First-principles data

Q: What does HSE06 hybrid DFT give for trigonal ZnLiNaS2 [P3m1, #156]?
A: The heat of formation is -1.21 eV per atom.

Q: What does r2SCAN+D4 give for tetragonal Ga2SiS [I-42d, #122] (uniaxial [100] strain of -1%) (remark: without LO-TO splitting)?
A: The ω_max(Γ) is 419 cm⁻¹.

Task: estimate the LAK result for rhombohedral BiYO3 [R3c, #161].
Answer: computed E_g 3.62 eV
Experiment gives BiYO3 (defective fluorite-type cubic, Fm-3m) a smallest direct gap of 3.6 eV (film, spectroscopic ellipsometry and optical transmission).

Task: estimate the r2SCAN meta-GGA result for tetragonal ZnAgAu2Ti2Mg2 [P-4m2, #115].
Answer: ρ_calc 8.794 g/cm³, average nearest-neighbor distance 2.780 Å, lattice parameter a 4.562 Å, lattice parameter c 6.456 Å and average Ti-site bond length (8 nearest neighbors) 2.794 Å